Calculations on Cs<sub>2</sub>Rb<sub>2</sub>HgSb<sub>2</sub> in R-3m with PET-MAD-S 1.6 (machine-learned potential) yield an elastic stiffness c11 of 12.01 GPa, an elastic stiffness c12 of 7.39 GPa, an elastic stiffness c13 of 5.53 GPa, an elastic stiffness c33 of 26.08 GPa and an elastic stiffness c44 of 0.59 GPa.
Experiment gives unstrained LaInO3 (Pnma) a volume of 13.97 Å³/atom (295 K, diffraction). With GGA-PBEsol, we obtain for orthorhombic perovskite LaInO<sub>3</sub> ((001) biaxial strain, ε = +2.4%) an average volume per atom of 14.2 Å^3/atom.
Calculations on SrMgGa<sub>4</sub> in P-6m2 with PET-OMat-S (machine-learned potential) yield a compression modulus of 34 GPa.
Calculations on ordered Sn<sub>1.5</sub>SiGe<sub>0.5</sub>N<sub>4</sub> in Cm (under 2.5 GPa) with HSE yield a conduction-band effective mass of 0.28 m_0.
With PBEsol0, we obtain for B<sub>2</sub>SbAs in Cm a calculated min. direct gap of 1.913 eV.
With GGA-PBEsol, we obtain for K<sub>3</sub>OsS<sub>4</sub> in I4/mmm (at the lattice parameters of Rb<sub>3</sub>OsS<sub>4</sub>) a total magnetic moment per atom of 0.11 μB per atom.
With GGA-PBEsol, we obtain for In<sub>3</sub>Al<sub>3</sub>P<sub>4</sub>As<sub>2</sub> in P3m1 an average volume per atom of 23.7 Å^3/atom.
Calculations on Sr<sub>2</sub>Cr<sub>2</sub>O<sub>5</sub> in Pmmm (ISPIN = 1) with r²SCAN yield a lattice parameter a of 3.796 Å, a b-axis length of 3.803 Å, a c lattice constant of 7.597 Å, a mass density of 5.440 g/cc and a nearest-neighbor distance averaged over all atoms of 2.032 Å.
With GGA-PBEsol, we obtain for LaNiSb in P6<sub>3</sub>/mmc ((10-10) biaxial strain, ε = +3.6%) an average volume per atom of 23.7 Å^3/atom.
Calculations on Ta<sub>3</sub>N<sub>5</sub> in Cmcm (-3% axial strain in the [001] direction) with HSE yield a calculated band-gap energy of 2.24 eV.
In experiments on GaP0.6As0.4 (alloy, F-43m), the smallest direct gap is 2.16 eV (polycrystal, 1e+17 carriers per cm³, 300 K, electroreflectance). Calculations on ordered GaP<sub>0.6</sub>As<sub>0.4</sub> in C2 with HSE yield a calculated min. direct gap of 2.148 eV.
Calculations on Co<sub>6</sub>Sn<sub>5</sub>Al in Cmmm (ferromagnetic order) with r2SCAN+rVV10 yield a calculated band-gap energy of 0.00 eV.